Q: What does PBE give for tetragonal intermetallic Sm2Pt2In (No. 127)?
A: The volume per atom is 23.4 A^3/atom.

Q: What does r²SCAN+rVV10 give for hexagonal CsNO3 (No. 186)?
A: The volume per atom is 19.2 A^3/atom.
Experimentally, CsNO3 (P31) has a volume of 17.70 Å³/atom (diffraction).

Q: What does r2SCAN give for hexagonal LuCoSi (lutetium cobalt silicide) (No. 194)?
A: The volume per atom is 16.1 A^3/atom.

Q: What does r²SCAN+U give for LiTiVO4 (Imma)?
A: The volume per atom is 10.5 A^3/atom.

Task: estimate the r²SCAN+U result for monoclinic Ag3Mn2F7 (silver manganese fluoride) (No. 8).
Answer: volume per atom 13.7 A^3/atom

Task: estimate the r2SCAN result for orthorhombic ScVBO4 (No. 62).
Answer: volume per atom 9.9 A^3/atom

Task: estimate the r2SCAN result for tetragonal RbCrSe (rubidium chromium selenide) (No. 129).
Answer: volume per atom 26.9 A^3/atom

Task: estimate the PBE result for rhombohedral Sc2Ir6B3 (scandium iridium boride) (No. 166).
Answer: volume per atom 14.3 A^3/atom

Task: estimate the HSE06 result for tetragonal KNaO (potassium sodium oxide) (No. 129).
Answer: volume per atom 16.4 A^3/atom

Q: What does r²SCAN+U give for orthorhombic Sr2Mn2O5 (strontium manganese oxide) (No. 63)?
A: The volume per atom is 13.4 A^3/atom.
Measurements on Sr2Mn2O5 (Pbam) find a volume of 12.58 Å³/atom (diffraction).

Task: estimate the r2SCAN result for rhombohedral Li2OsTaO6 (lithium osmium tantalum oxide) (No. 146).
Answer: volume per atom 10.2 A^3/atom

Q: What does PBE give for orthorhombic Ca2CrF6 (calcium chromium fluoride) (No. 65)?
A: The volume per atom is 14.2 A^3/atom.

Task: estimate the PBE result for hexagonal LuSF (No. 194).
Answer: volume per atom 19.0 A^3/atom
As measured, LuSF (R-3m) has a volume of 18.72 Å³/atom (diffraction).

Task: estimate the r2SCAN result for monoclinic ordered Cs0.5Rb0.5NbO3 (No. 12).
Answer: volume per atom 17.2 A^3/atom

Q: What does HSEsol give for Rb3Lu(PO4)2 (P-3m1)?
A: The volume per atom is 15.6 A^3/atom.

Q: What does PBEsol give for FeTa4S8 (P63/mmc)?
A: The volume per atom is 16.3 A^3/atom.